PBEsol gives CdHgZn$_2$S$_4$ (space group #1) (Cm-type order, 54% pairs of dissimilar atoms) a V/N of 22.0 Å3/atom.
PBEsol gives CaZn$_5$O$_6$ (space group #156) a lowest ω$_{opt}$(Γ) (< 0 if imaginary) of 28.46 cm^-1.
PBEsol gives PdWS$_4$ (space group #74) a ρ$_{calc}$ of 6.011 g/cm3, an average nearest-neighbor distance of 2.383 angstrom, a lattice parameter a of 6.518 angstrom, a cell parameter along the b axis of 7.264 angstrom, a c-axis length of 9.766 angstrom and an average nearest-neighbor distance at the 6-coordinate W site of 2.393 angstrom.
PET-MAD-S 1.6+D3(BJ) (machine-learned potential) gives HfSi$_3$O$_8$ (space group #10) a VRH shear modulus G of 180.7 GPa, a VRH-averaged elastic modulus E of 445.5 GPa, a Poisson's ratio from the Hill-averaged bulk and shear moduli of 0.233, an aggregate compressional wave velocity V$_P$ of 9.210 km/s, a S-wave velocity of the polycrystalline material of 5.435 km/s and a Debye temperature (elastic) of 867.0 K.
SevenNet-l3i5 (machine-learned potential) gives Mg$_2$GeZnO$_4$ (space group #99) a V/N of 12.3 Å3/atom.
In the lab, unstrained La2TiO5 (Pnma) shows a volume of 15.47 Å³/atom (diffraction). PET-OMat-S+D3(BJ) (machine-learned potential) gives orthorhombic La$_2$TiO$_5$ (uniaxially strained by +1.6% along [100]) a V/N of 15.5 Å3/atom.
PBE+SOC predicts that TaGe (space group #216) has a density of electronic states g(E) within roughly 0.2 eV on either side of the Fermi level of 0.876 states/eV per atom and a mean carrier speed at the Fermi energy of 3.445 10⁵ m/s.
TASK predicts that tetragonal silicon disulfide (space group #122) has a calculated direct gap E$_g$,dir of 3.990 eV.
PBE gives GePb3 (space group P-4m2) (at 1 GPa) (remark: doubtful) a c-axis length of 6.777 angstrom.
PBE+U predicts that Ca2Ni9O13 (space group C2/m) has a net magnetization of 0.58 μB/atom.
PET-OMAD-S (machine-learned potential) predicts that CdHgSe$_2$ (space group #156) (uniaxially strained by -1.2% along [1-100]) has a lowest ω$_{opt}$(Γ) (< 0 if imaginary) of 23.87 cm^-1.
PBEsol gives Ga$_2$LuAlO$_6$ (space group #146) a hole eff. mass (directional harmonic avg.) of 2.150 mₑ.